Q: What does optB88-vdW give for HfSnS2Se2 [P3m1]?
A: The calculated Eg^dir is 1.334 eV.

Task: estimate the PBE result for Mg4SeTe3 [P3m1] (+1% biaxial strain in the (0001) plane) (remark: without LO-TO splitting).
Answer: maximum zone-center phonon frequency (no LO-TO splitting) 290 cm-1

Task: estimate the r²SCAN+D3(BJ) result for W2SeTe3 [Pm] (+3% uniaxial strain along [010]).
Answer: lattice parameter a 6.156 Å, b lattice parameter 3.540 Å, cell parameter along the c axis 13.86 Å, ρ 9.134 g cm⁻³, mean NN distance 2.684 Å and minimum first-shell distance around Se 2.518 Å

Q: What does B3LYP give for ordered Ga₀.₅Al₀.₅P₀.₅Sb₀.₅ [R3m] (-1% (0001) biaxial strain)?
A: The calculated energy gap is 1.41 eV.

Q: What does vdW-DF-cx give for Ge1 Hf2 N8 Si2 Zr1 [C2] (+2% axial strain in the [010] direction)?
A: The calculated energy gap is 1.70 eV.

Q: What does r²SCAN give for Ge2 Mo1 Nb1 Si2 [F222]?
A: The calculated energy gap is 0.00 eV.

Task: estimate the PBE result for cubic SrTiO₃ [Pm3̄m] (at p = 4 GPa) (remark: without LO-TO splitting).
Answer: maximum zone-center phonon frequency (no LO-TO splitting) 531 cm-1
Experiment gives SrTiO3 (cubic perovskite, Pm-3m) at ambient pressure a highest zone-centre phonon of 544 cm⁻¹ (single crystal, 300 K, infrared ellipsometry).

Q: What does RPBE give for Cr1 Mo2 N6 Ti3 [P6̄] ((0001)-plane biaxial strain: +1.5%, cell clamped out of plane)?
A: The calculated energy gap is 0.00 eV.

Q: What does PBE+D3(BJ) give for Bi1 Ta1 Te4 [P2/m]?
A: The average DOS within approximately ±0.2 eV of the Fermi level is 0.279 states/eV per atom.

Task: estimate the PBE result for Ge2 Hf3 [P4/mbm] ((110)-plane biaxial strain: -3%, cell clamped out of plane).
Answer: average DOS within approximately ±0.2 eV of the Fermi level 0.658 states/eV per atom

Q: What does PET-OMAD-S (machine-learned potential) give for Ge3Si3N8 [Cc] (+2% biaxial strain in the (100) plane)?
A: The strain energy Es is 10.38 meV per atom and the average in-plane stress (tensile positive) is 7.180 GPa.

Q: What does PET-MAD-S 1.6 (machine-learned potential) give for C2 Si1 Ti1 [P3m1] (remark: without LO-TO splitting)?
A: The maximum zone-center phonon frequency (no LO-TO splitting) is 878 cm-1.

Task: estimate the PBEsol result for Au [Fm3̄m].
Answer: average DOS within approximately ±0.2 eV of the Fermi level 0.283 states/eV per atom and mean Fermi velocity ⟨vF⟩ 13.39 10⁵ m/s

Task: estimate the PBEsol result for Al2 Ni1 Pt1 [P4/mmm].
Answer: lattice parameter a 2.971 Å, cell parameter along the c axis 5.907 Å, ρ 9.803 g cm⁻³, mean NN distance 2.537 Å, minimum first-shell distance around Ni 2.504 Å and longest Ni–X distance (X = first-shell neighbor) 2.504 Å

Q: What does PBE+D3(BJ) give for TiSn2S2Se4 [P3m1] (+1% uniaxial strain along [11-20])?
A: The strain energy Es is 0.714 meV per atom and the σ (uniaxial, tension positive) is 0.978 GPa.

Q: What does r²SCAN give for NaCl-type SmO (at p = 12 GPa)?
A: The magnetic moment per atom is 2.90 μ_B/atom.